Simulation summary

Q: What does r²SCAN give for GaHf4N2PbTl (P3m1)?
A: The magnetic moment is 0.00 μB per atom.

Task: estimate the r²SCAN result for the barium tantalum oxide BaTa2O6 (Fm-3m).
Answer: compression modulus 216 GPa

Task: estimate the r²SCAN+rVV10 result for the (100) surface of Li2MgCl4 (Cmmm).
Answer: E_surf 0.35 J m⁻²

Q: What does derived from HSE06, and from the study of self-trapping (r²SCAN, with the carrier's self-interaction removed), with any spin-orbit correction give for the scandium oxide Sc2O3 (R-3c)?
A: The calculated band gap (including any spin-orbit correction) minus the self-trapped hole level depth is 4.44 eV.

Task: estimate the r²SCAN+D4 result for alpha-GaGeTe.
Answer: mass per unit volume 5.37 g/cc and energy relative to competing phases -3 meV per atom
In experiments on it, the density is 5.3 g/cm³ (rhombohedral, directly measured, below X-ray density).

Task: estimate the r²SCAN+U result for the gallium molybdenum oxide Ga2Mo3O12 (R-3).
Answer: magnetic moment 0.00 μB per atom

Q: What does a hybrid's calculation of manganese's light (HSE06 ΔSCF on r²SCAN+U's structure, scaled to measurement) give for Ca2Cd2ZrSi3O12 (I41/acd)?
A: The E_em(Mn²⁺) is 1.62 eV.

Q: What does r²SCAN give for CsMgAs (P4/nmm)?
A: The magnetic moment is 0.00 μB per atom.